DFT results

| Formula | Symmetry | Case | measured | Method | Remark | Highest optical phonon frequency at Γ [cm^-1] |
|---|---|---|---|---|---|---|
| FeNi5 | Cmmm | - | - | PET-OMat-S (machine-learned potential) | without LO-TO splitting | 280 |
| ScInPbBr6 | P312 | - | - | r2SCAN | without LO-TO splitting | 223 |
| CsCl-type AgMg | - | - | - | r2SCAN | without LO-TO splitting | 206 |
| tin disulfide | - | two-dimensional (2D) nanosheet | - | r2SCAN | without LO-TO splitting | 362 |
| Al3 Co3 Ta1 W1 | No. 25 | - | - | PBEsol | without LO-TO splitting | 412 |
| C4F6 | R-3m | +1% biaxial strain in the (0001) plane | - | r2SCAN+D3(BJ) | without LO-TO splitting | 2387 |
| GdPdGe | P-62m | - | - | r2SCAN | without LO-TO splitting | 191 |
| ordered Cs0.5Rb0.5Br0.5I0.5 | No. 123 | uniaxial strain ∥ [100]: -3% | - | PBEsol | without LO-TO splitting | 89 |
| Pt5 V3 | No. 123 | - | - | PBEsol | without LO-TO splitting | 316 |
| Au1 Fe2 Y3 | No. 123 | - | - | PBEsol | doubtful: the cell's symmetry or starting geometry may have kept it from a lower structure; without LO-TO splitting | 200 |
| rock-salt RbF | Fm-3m | - | highest zone-centre phonon 156 cm⁻¹ (far-infrared reflection) | PBEsol+D3(BJ) | without LO-TO splitting | 166 |
| Al1 Au1 Se2 | No. 122 | - | - | AM05 | without LO-TO splitting | 349 |
| Mo1 Nb1 Ta4 | No. 12 | - | - | HSE06 | without LO-TO splitting | 220 |
| SrPbPBr | Pmm2 | - | - | rVV10 | without LO-TO splitting | 267 |
| Al5 Ru6 Ti1 | No. 65 | - | - | PET-OMat-S (machine-learned potential) | without LO-TO splitting | 330 |
| Ag3 Hf1 K1 Te4 | No. 215 | - | - | LDA | without LO-TO splitting | 221 |